Compound  Symmetry  System  Functional  Remark  K_0 [GPa]  observed
w-InN  -  -  GFN1-xTB (tight binding)  -  77  bulk modulus = 126 GPa (wurtzite)
MnMgO3  R-3, #148  -  SevenNet-0 (machine-learned potential)  not the ground state  148  -
Al2GaIn3P6  P3m1, #156  -  LDA  -  79  -
ordered LiI0.5Br0.5  P4/mmm, #123  -  PET-OMat-S (machine-learned potential)  -  21  -
V2CaO6  Fm-3m, #225  -  PBE  -  187  V2CaO6 (C2/m): bulk modulus = 49.1 GPa (powder, high-pressure synchrotron X-ray diffraction)
In3AlN3Sb  Pm  -  PET-OMat-S (machine-learned potential)  -  78  -
LiPtO6Cl  P312  -  PBE  -  74  -
Ga2InYO6  R3, #146  -  PBEsol  -  177  -
GaN  P-6m2, #187  -  rev-vdW-DF2  -  89  GaN (hexagonal, P63mc): bulk modulus = 188 GPa
Ba2CdO3  C2/c  -  MACE-MPA-0 (machine-learned potential)  -  54  -
Zr3HfCN3  Amm2, #38  -  PET-OMat-S (machine-learned potential)  -  235  -
SnSSe  P3m1  -  PBE+D3(BJ)  -  34  -
MoTaN2  P-6, #174  -  PET-OMat-S (machine-learned potential)  -  323  -
NbVLi2O6  R3, #146  -  CHGNet 0.3.0 (machine-learned potential)  -  79  -
body-centered cubic Mo  -  -  revPBE  -  260  bulk modulus = 261 GPa (fiber)
simple cubic Sn  -  -  PET-MAD-S 1.6 (machine-learned potential)  -  45  Sn (I41/amd): bulk modulus = 52 GPa (polycrystal, annealed, commercial purity)
AgPt3  Pm-3m  on the lattice of CuPt3  PET-OMat-S (machine-learned potential)  -  297  -
YAgCs2I6  Fm-3m, #225  -  SevenNet-l3i5 (machine-learned potential)  -  18  -
ordered Sn0.5Ge0.5  F-43m, #216  -  WC  -  52  -
Ga4PAs2Sb  P3m1, #156  -  GFN1-xTB (tight binding)  -  59  -
Al2SeS  P-6m2  -  PET-MAD-S 1.6+D3(BJ) (machine-learned potential)  -  25  -
Ga2Al4PNAs4  C222, #21  -  SevenNet-0 (machine-learned potential)  -  74  -
Zr2MgP3Cl  P4/mmm, #123  -  PBEsol  -  95  -
NbTi2N3  Cmmm, #65  -  MACE-MPA-0 (machine-learned potential)  -  266  -
GeCO4  F-43m, #216  -  PBEsol  -  156  -
ordered Ta0.5Nb0.5Ru  I4/mmm, #139  -  PET-MAD-S 1.6 (machine-learned potential)  doubtful: it relaxed to a cell whose proportions differ from the given one's by over 8%  205  -
rhombohedral NbKO3  -  -  SevenNet-0+D3(BJ) (machine-learned potential)  -  123  NbKO3 (Amm2): bulk modulus = 142 GPa (high-pressure X-ray diffraction)
Ga3PAsSb  Imm2, #44  -  PBEsol  -  66  -
NaCl-type SnS  -  -  r2SCAN+rVV10  -  62  SnS (gamma): bulk modulus = 86 GPa
ordered PdGe0.25Si0.75  Pm, #6  -  PET-OMat-S (machine-learned potential)  -  137  -
Ru6Ta5Ti  P2/m, #10  -  MACE-MPA-0 (machine-learned potential)  -  242  -
ordered Nb0.75Ta0.25Co3  R-3m, #166  -  SevenNet-0 (machine-learned potential)  -  224  -